HSE06+D3 run on C2H6Zn [P21/c], at 1 GPa finished: m_e* = 1.01 m_0
MS0 run on CoPtPdNi5 [P4/mmm, no. 123], uniaxial [110] strain of +1% finished: magnetic moment per atom = 0.82 Bohr magnetons per atom
DFT-PBEsol run on Pd3NiSn2Sb6 [R-3, no. 148], under biaxial strain of +1% in the (10-10) plane finished: V/N = 22.1 Å^3/atom
vdW-DF3-opt1 run on CdIn4P4S [R3m], +2% biaxial strain in the (0001) plane finished: computed smallest valence-to-conduction band gap at the same k-point = 0.253 eV
DFT-r2SCAN run on Hf3Al [Pm-3n] finished: ΔH_f = -0.16 eV per atom
DFT-PBEsol run on silver(I) perrhenate [I4_1cd, no. 110] finished: polycrystalline shear modulus in the Voigt-Reuss-Hill approximation = 7.15 GPa, aggregate Young's modulus Y (VRH) = 19.85 GPa, elastic tensor component C11 = 32.75 GPa, elastic tensor component C12 = 17.55 GPa, elastic tensor component C13 = 34.53 GPa
DD-r²SCANH run on potassium tetratitanate [C2/m, no. 12], under an applied pressure of 8 GPa finished: computed bandgap energy = 5.93 eV [experimental value: K2Ti4O9 (C2/m) at ambient pressure: band gap 3.54 eV (optical absorption edge)]
DFT-PBEsol run on Cd2Al2SiGeO8F2 [C2, no. 5], uniaxial [010] strain of -1.6% finished: strain energy = 2.042 meV atom⁻¹, longitudinal stress in uniaxial tension (+) or compression (−) = -3.732 GPa